Simulation summary

tetragonal K<sub>5</sub>HBr<sub>4</sub> (space group I4/mmm, tetragonal), Cs replacing K (CsK) (next to 6 Br), substituted fraction x = 1/15 by HSE (remark: doubtful: it includes the strain energy of another functional's geometry) -> substitution energy E<sub>sub</sub> 0.18 eV
tetragonal Y<sub>4</sub>Cu<sub>4</sub>O<sub>4</sub>SeS<sub>3</sub> (space group I4mm, tetragonal) by GGA-PBEsol -> heat of formation -2.08 eV per atom
orthorhombic ordered Hf<sub>1.5</sub>Zr<sub>0.5</sub>MoGe<sub>2</sub> (space group Amm2, orthorhombic) by optB86b-vdW (remark: doubtful: it includes the strain energy of another functional's geometry) -> enthalpy of mixing ΔH<sub>mix</sub> from the P4/mbm end members Hf<sub>2</sub>MoGe<sub>2</sub> and Zr<sub>2</sub>MoGe<sub>2</sub> -0.179 meV per atom
VMo4 (space group C2/m) by HISS -> electronic density of states near the Fermi level (within about 0.2 eV) 0.378 states/eV per atom
Sr2AuGa4Ge3 (space group P-4m2), Cd substituting for Au, 1 in 4 by GGA-PBEsol -> substitution energy E<sub>sub</sub> 0.81 eV
monoclinic Sr<sub>2</sub>ScTaO<sub>6</sub> (space group C2/m, monoclinic), Re replacing Ta (ReTa), substituted fraction x = 1/4 by GGA-PBEsol (remark: doubtful: two programs disagree under PBEsol) -> substitution energy E<sub>sub</sub> 5.47 eV
Ag3Sn (space group P63/mmc) by GGA-PBEsol -> atomic volume 18.2 Å^3/atom [experimental value: Ag3Sn (Pmmn): volume 18.49 Å³/atom (diffraction)]
Ir5Rh4 (space group Immm), (001) surface, 5.7 Å film by HSE (remark: doubtful: it includes the strain energy of another functional's geometry) -> surface energy γ 3.17 J/m^2
ilmenite-type ZnSiO<sub>3</sub>, Ir replacing Si (IrSi), substituted fraction x = 1/8 by r²SCAN -> a-axis length 4.812 Å, unit-cell parameter c 13.78 Å, average distance from the impurity site to the 6 nearest atoms 1.990 Å, volume change per atom 2.724 %
rhombohedral InGa<sub>6</sub>P<sub>3</sub>As<sub>4</sub> (space group R3m, rhombohedral), Ge replacing Ga (GeGa) (site 1 of 6), substituted fraction x = 1/18 by GGA-PBEsol (remark: doubtful: it relaxed to a cell whose proportions differ from the given one's by over 8%) -> net spin magnetic moment per cell 0.374 μ_B, largest local magnetic moment (spin contribution) 0.055 μ_B
trigonal Mn<sub>2</sub>Co<sub>3</sub>Ge (space group P-3m1, trigonal), (10-10) surface plane, 10.4 Å thick film by PET-OMat-S (machine-learned potential) -> surface energy γ 2.39 J/m^2
orthorhombic BeCd<sub>2</sub>O<sub>3</sub> (space group Cmc2<sub>1</sub>, orthorhombic), (110) surface plane, 15.0 Å thick film by GGA-PBEsol -> IP 5.54 eV